Calculated properties

1. monoclinic TaWSi4 in C2/m: PBE density of states within about 0.2 eV of the Fermi level 0.240 states/eV per atom
2. rhombohedral CdZnTeSe in R3m, sheared by +3.6% between the [1-100] and [0001] axes: PET-OMAD-S+D3(BJ) (machine-learned potential) energy relative to the unstrained cell 1.589 meV/atom, shear stress 0.519 GPa
3. double perovskite Ba2CaOsO6, pressurized to 6 GPa: PBE lattice constant a 8.307 Å, density 6.963 g/cm³, mean distance to the nearest neighbour 2.159 Å, shortest distance from Ca to its first shell of neighbours 2.227 Å, longest distance from Ca to its first shell of neighbours 2.227 Å, change in volume -4.678 %; vs experiment: Ba2CaOsO6 (B-site ordered cubic double perovskite, Fm-3m) at ambient pressure: a = 8.346 Å (powder, 3.5 K, Rietveld refinement)
4. SbInSe2Te, freestanding sheet: PBEsol (remark: doubtful) ionization energy 5.1 eV
5. anatase titanium dioxide, pressurized to 9 GPa: GFN1-xTB (tight binding) volume 9 Å³/atom; vs experiment: TiO2 (I41/amd) at ambient pressure: volume = 11.36 Å³/atom (diffraction)
6. rhombohedral silver orthoborate in R32, -1.2% strain applied along the [0001] axis: PBEsol volume 13 Å³/atom; vs experiment: unstrained Ag3BO3 (R32): volume = 13.59 Å³/atom (diffraction)
7. orthorhombic NbZrTi2Si8 in Amm2: PET-MAD-S 1.6 (machine-learned potential) lowest optical phonon at the zone centre (negative if imaginary) 154.2 cm⁻¹
8. Mn2NF in R-3m: revPBE (remark: not the ground state; doubtful: it includes the strain energy of another functional's geometry) formation energy -0.6 eV/atom
9. trigonal GeBi2Sb2S7 in P3m1: rVV10 hole mass (harmonic mean over directions) 0.413 m_e
10. trigonal Ba2HfSnTe6 in P-3m1, pressurized to 3 GPa: PBE density of states within about 0.2 eV of the Fermi level 0.424 states/eV per atom
11. orthorhombic SiGe in Pmma, biaxially strained by +1% in the (001) plane, cell otherwise fixed: PBE mean distance to the nearest neighbour 2.421 Å, shortest distance from Si to its first shell of neighbours 2.401 Å, longest distance from Si to its first shell of neighbours 2.440 Å
12. Li2OsFeN6 in R-3: PBE volume 10 Å³/atom
13. trigonal Cd4Zn2SSe5 in P3m1, ε_biax = -1.5% in the (0001) plane: r2SCAN volume 26 Å³/atom
14. hexagonal Sn3Sb4 in P63/m: PBEsol lattice constant a 10.39 Å, lattice constant c 4.196 Å, density 7.133 g/cm³, mean distance to the nearest neighbour 3.120 Å, shortest distance from Sn to its first shell of neighbours 3.136 Å, longest distance from Sn to its first shell of neighbours 3.204 Å
15. NbSi3C2Ge2 in P3m1, at 6 GPa: rev-vdW-DF2 volume 14 Å³/atom
16. cubic In4Si3O12 in I-43d, using the Bi4Si3O12 cell parameters: PBEsol calculated smallest direct gap 0.848 eV
17. tetragonal LiSbO2 in P4mm, -0.8% strain applied along the [110] axis: rev-vdW-DF2 energy relative to the unstrained cell 0.497 meV/atom, uniaxial stress, positive in tension -1.465 GPa
18. tetragonal La2RuAlO6 in P4/mmm, pressurized to 16 GPa: PBEsol density of states within about 0.2 eV of the Fermi level 0.268 states/eV per atom
19. rhombohedral Bi2AlGaO6 in R3: PBE mean electron effective mass 0.50 m_e
20. hexagonal Zr5Bi3As in P63/mcm: PBE volume 23 Å³/atom
21. monoclinic Sc2MgCdGa2O8 in Pm: PBE (remark: doubtful) hole mass (harmonic mean over directions) 1.813 m_e
22. WP2 in C2/m, +2.4% uniaxial strain along [001]: r2SCAN longest distance from W to its first shell of neighbours 3.172 Å, mean transverse strain -0.647 %
23. tetragonal MgCu6Zn in P4/mmm, ε_biax = +0.8% in the (110) plane: r2SCAN strain normal to the (110) plane -0.652 %
24. CoAu2Cu in C2/m, +1% biaxial strain in the (100) plane: EAM (force field) energy relative to the unstrained cell 2.103 meV/atom, mean in-plane stress, positive in tension 2.288 GPa
25. orthorhombic copper gallium diselenide in Pmn21, ε_biax = +1% in the (100) plane: LDA calculated band gap 0.0 eV; vs experiment: unstrained CuGaSe2 (I-42d): band gap = 1.68 eV (bulk)
26. orthorhombic Fe2Pt2PdNi3 in Pmm2, -4.5% strain applied along the [001] axis: PET-OMat-S (machine-learned potential) volume 13 Å³/atom
27. B3 zinc oxide: revPBE+D3(BJ) bulk modulus 134 GPa; vs experiment: ZnO (hexagonal, P63mc): bulk modulus = 143.5 GPa (single crystal, 293 K, Reuss value from single-crystal elastic constants)
28. Ga4TeSeS2, freestanding sheet: PBE0@PBE calculated smallest direct gap 2.885 eV
29. body-centered cubic tantalum: optB88-vdW volume 18 Å³/atom; vs experiment: volume = 18.01 Å³/atom (diffraction)
30. Cs2AlGaS4 in C2, -1.2% biaxial strain in the (001) plane: MS2 mean electron effective mass 0.44 m_e
31. orthorhombic CoNiSi2 in Pmc21, pressurized to 12 GPa: PBE density of states within about 0.2 eV of the Fermi level 0.323 states/eV per atom
32. tetragonal TaNbCo6 in P4/mmm: LDA (remark: doubtful) density of states within about 0.2 eV of the Fermi level 0.976 states/eV per atom